Computed values

hybrid DFT (HSE06) predicts that Bi₂Te₃ in R3̄c, rhombohedral has a calculated smallest direct gap of 1.091 eV. When Bi2Te3 (R-3m) is measured, the smallest direct gap is 0.18 eV.

DFT (r2SCAN) predicts that GaIn₂N₃ in P3̄m1, trigonal (+1.5% uniaxial strain parallel to [0001]) has a calculated smallest direct gap of 0.917 eV.

DFT (LDA) gives AlAgMg₂Te₄ in I4̄2m, tetragonal a calculated smallest direct gap of 1.671 eV.

RS-DDH predicts that NbCsRb₂O₄ in I4̄2m, tetragonal has a calculated smallest direct gap of 6.670 eV.

hybrid DFT (HSE06) predicts that AlCdPS in R3m, rhombohedral has a calculated smallest direct gap of 2.812 eV.

HSE06+D3(BJ) predicts that Sc₃AsS₂Se₄ in Cm, monoclinic (+0.75% uniaxial strain parallel to [010]) has a calculated smallest direct gap of 1.569 eV, an energy relative to the unstrained cell of 0.422 meV/atom and a uniaxial stress, positive in tension of 0.831 GPa.

PBE0 gives K2NiF4-type Ca2SiO4 in I4/mmm a calculated smallest direct gap of 7.709 eV.

hybrid DFT (HSE06) predicts that Al₂B₃N₅ in I4̄m2, tetragonal (2.5 GPa) has a calculated smallest direct gap of 4.660 eV.

DFT (LDA) gives KNaCdTe2 in I-4m2 a calculated smallest direct gap of 0.829 eV.

hybrid DFT (HSE06) gives RhSrLiF₆ in P312, trigonal a calculated smallest direct gap of 4.745 eV.

hybrid DFT (HSE06) gives delafossite AlCuO₂ in R3̄m, rhombohedral (+2% uniaxial strain parallel to [0001]) a calculated smallest direct gap of 4.012 eV.

B3PW91 predicts that Mg2HfTiN4 in P2/m (+0.5% uniaxial strain along [001]) has a calculated smallest direct gap of 2.002 eV.

CAM-B3LYP gives Ba2AlTaO6 in Fm-3m (+1% uniaxial strain along [001]) a calculated smallest direct gap of 8.286 eV.

r2SCAN0 predicts that SrHe₂TiF₆ in Fm3̄m, cubic (in the CaHe₂TiF₆ lattice) has a calculated smallest direct gap of 8.701 eV.

revPBE0 gives CdAgAsS₄ in I4̄, tetragonal (in the AgZnAsS₄ lattice) a calculated smallest direct gap of 3.412 eV.

MS2 predicts that AlAuHf in F4̄3m, cubic has a calculated smallest direct gap of 0.669 eV.

hybrid DFT (HSE06) predicts that HgZnTe₂ in P3m1, trigonal ((112̄0) in-plane biaxial strain of +1.5%) has a calculated smallest direct gap of 0.547 eV, an energy relative to the unstrained cell of 3.295 meV/atom and a mean in-plane stress, positive in tension of 1.153 GPa.

DD-r2SCANH predicts that ScSr₂O₃H in I4mm, tetragonal (in the Sr₂AlO₃H lattice) has a calculated smallest direct gap of 6.814 eV.

PBEsol+D3(BJ) predicts that RbAuS2 in P4/mbm has a calculated smallest direct gap of 1.497 eV.

r2SCANh predicts that scheelite-type ScVO4 in I41/a (-1.5% biaxial strain in the (001) plane) has a calculated smallest direct gap of 3.770 eV, an energy relative to the unstrained cell of 5.561 meV/atom and a mean in-plane stress, positive in tension of -5.869 GPa. When unstrained ScVO4 (I41/amd) is measured, the optical gap is 3.49 eV (77 K, lowest band of the luminescence excitation spectrum).

evGW@r2SCAN predicts that Mg4SeTe3 in I-42m (+1.6% biaxial strain in the (001) plane) has a calculated smallest direct gap of 3.910 eV.

TM predicts that LaBaNO in R3m, rhombohedral ((101̄0) in-plane biaxial strain of +1.5%) has a calculated smallest direct gap of 0.993 eV.

DD-r2SCANH predicts that SnHfMg₄O₈ in F4̄3m, cubic has a calculated smallest direct gap of 5.907 eV.

DFT (PBEsol) gives Mg₂SeTe in P4/mmm, tetragonal ([100], [001] shear strain component = +1.12%) a calculated smallest direct gap of 0.879 eV.